{"formula": "PdNiSi", "sg": "P6̄2m, no. 189", "xc": "DFT-r2SCAN", "modulus of elasticity in shear [GPa]": 70, "Young's modulus (Y) [GPa]": 189}
{"formula": "Zn₅TeSe₄", "sg": "I4̄m2, no. 119", "case": "start: r²SCAN", "xc": "GW (G₀W₀@r2SCAN)", "theoretical electronic band gap [eV]": 2.4}
{"formula": "DyTlS₂", "sg": "R3̄m, no. 166", "xc": "G0W0 with the Wannier-Mott model (from r2SCAN)", "remark": "estimated for the indirect exciton, with the direct one at 3.80 eV, and with the binding by the Wannier-Mott model; 4f levels left out", "theoretical optical bandgap at the G0W0/BSE level [eV]": 2.48}
{"formula": "diamond-cubic Ge", "sg": "Fd-3m", "case": "interstitial Mg", "xc": "the study of a defect (r2SCAN, against HSE06's band edges)", "E_form (mid-gap Fermi level, growth conditions favoring the defect) [eV]": 2.51, "ΔEf of the interstitial (EF at mid-gap, μ of the pure element) [eV]": 1.98}
{"formula": "Ba15SrZr4Ti12O48", "sg": "R3m", "xc": "DFT-HSE06", "total magnetic moment per atom [Bohr magnetons per atom]": 0.0}
{"formula": "InAu₄Cu₃", "sg": "I4/mmm, no. 139", "xc": "DFT-r2SCAN", "total magnetic moment per atom [Bohr magnetons per atom]": 0.0}
{"formula": "Bi4Si3O12", "sg": "I-43d", "case": "interstitial Br", "xc": "the study of a defect (r2SCAN, against HSE06's band edges)", "E_form (mid-gap Fermi level, growth conditions favoring the defect) [eV]": 2.44, "ΔEf of the interstitial (EF at mid-gap, μ of the pure element) [eV]": 1.36}
{"formula": "CuGeAsTe", "sg": "Pca2₁, no. 29", "case": "neutral vacancy on the Te sublattice", "xc": "r2SCAN+rVV10", "M_tot(with vacancy) − M_tot(pristine) [μ_B]": 0.00}
{"formula": "MoV₃O₆(112̄0)", "sg": "R3, no. 146", "xc": "r2SCAN+U+rVV10", "surface energy [J/m2]": 1.9}
{"formula": "HfP2O7", "sg": "P21/c", "xc": "DFT-r2SCAN", "mass density [g/cc]": 3.96, "signed distance to the hull of all other phases (positive above) [meV per atom]": -117, "cohesive energy [eV/atom]": 6.19, "observed": "HfP2O7 (Pa-3): density = 4.278 g/cm³ (X-ray)"}
{"formula": "CaSbS2Br", "sg": "Pnma", "xc": "r2SCAN+rVV10", "total magnetic moment per atom [Bohr magnetons per atom]": 0.0}
{"formula": "Sc8ZrN6", "sg": "R-3", "xc": "r2SCAN+rVV10", "degree of elongation of the equilibrium particle shape": 1, "Wulff shape flatness": 1.137, "weighted surface energy γ̄ (Wulff shape) [J/m2]": 1.63, "5 nm particle formation energy [eV/atom]": -1.589}
{"formula": "Ga₂SrBr₆", "sg": "R3, no. 146", "xc": "derived from HSE06, and from the study of self-trapping (r2SCAN+rVV10, with the carrier's self-interaction removed), with any spin-orbit correction", "theoretical band gap (including any spin-orbit correction) minus the self-trapped electron level depth [eV]": 1.80}
{"formula": "RhGeTe₄", "sg": "C2/m, no. 12", "xc": "r2SCAN+rVV10", "volume [A^3/atom]": 26}
{"formula": "Sn₇Ag₂₄Cu", "sg": "Imm2, no. 44", "xc": "DFT-r2SCAN", "total magnetic moment per atom [Bohr magnetons per atom]": 0.0}
{"formula": "Sr23Hf4VO32", "sg": "Cmmm", "xc": "r2SCAN0", "enthalpy of formation [eV/atom]": -3.2}
{"formula": "tetragonal SiS₂", "case": "Ga-for-Si substitution", "xc": "the study of a defect (r2SCAN, against HSE06's band edges, with one trapped carrier's self-interaction removed)", "E_form (mid-gap Fermi level, growth conditions favoring the defect) [eV]": 0.01}
{"formula": "SnTiO₄", "sg": "P4̄2₁m, no. 113", "xc": "r2SCAN+rVV10", "theoretical electronic band gap [eV]": 2.2}
{"formula": "MoSnO₂(001)", "sg": "C2/m, no. 12", "case": "sites: 1", "xc": "RPA, on RPBE's structures", "RPA adsorption energy of Cl [eV]": -1.19}
{"formula": "Ga₈Cu₃Lu₃(123)", "sg": "Immm, no. 71", "xc": "DFT-r2SCAN", "surface energy [J/m2]": 1.2}
{"formula": "CuNaTe₂(001)", "sg": "P2₁/c, no. 14", "xc": "DFT-r2SCAN", "surface energy [J/m2]": 0.1}
{"formula": "D022 NbAl3", "sg": "I4/mmm", "case": "(001) surface", "xc": "DFT-r2SCAN", "surface energy [J/m2]": 2.3}
{"formula": "InZnFe₆N₂", "sg": "Fm3̄m, no. 225", "xc": "r2SCAN+rVV10", "enthalpy of formation [eV/atom]": 0.0}
{"formula": "In₄IrSr", "sg": "Pmma, no. 51", "xc": "r2SCAN+rVV10", "modulus of elasticity in shear [GPa]": 41, "Young's modulus (Y) [GPa]": 103}
{"formula": "RuMg₂Sc₂", "sg": "I4/mmm, no. 139", "xc": "DFT-r2SCAN", "enthalpy of formation [eV/atom]": -0.3}
{"formula": "Ni2PtSi4", "sg": "C2/m", "case": "(101) surface, no spin", "xc": "DFT-r2SCAN", "surface energy [J/m2]": 1.6}
{"formula": "perovskite MnTbO₃", "xc": "r2SCAN+U", "incompressibility [GPa]": 174, "observed": "bulk modulus = 188 GPa (orthorhombic, synchrotron XRD)"}
{"formula": "Cu2Sb-type AlMnGe", "sg": "P4/nmm, no. 129", "xc": "DFT-r2SCAN", "total magnetic moment per atom [Bohr magnetons per atom]": 0.8, "observed": "net moment = 0.567 μB/atom (extrapolated to 0 K, by magnetisation measurements, on a single crystal)"}
{"formula": "Li3Mn(IO3)6", "sg": "P-1", "xc": "DFT-r2SCAN", "enthalpy of formation [eV/atom]": -0.8}
{"formula": "PbZnSbAs", "sg": "Cc, no. 9", "xc": "r2SCAN+rVV10", "enthalpy of formation [eV/atom]": 0.0}
{"formula": "Au₃Pd₄", "sg": "R3̄m, no. 166", "xc": "DFT-r2SCAN", "remark": "the magnetic order is undecided", "largest site-resolved magnetic moment [μ_B]": 0.43, "saturation magnetisation μ_0M_s [T]": 0.14, "magnitude of the spin polarisation of the Fermi-level density of states [%]": 66, "energy gain of the FM state over the most stable alternative spin configuration [meV per magnetic atom]": 1}
{"formula": "In₃TeSe₃", "sg": "R3̄, no. 148", "xc": "r2SCAN+rVV10", "volume [A^3/atom]": 30}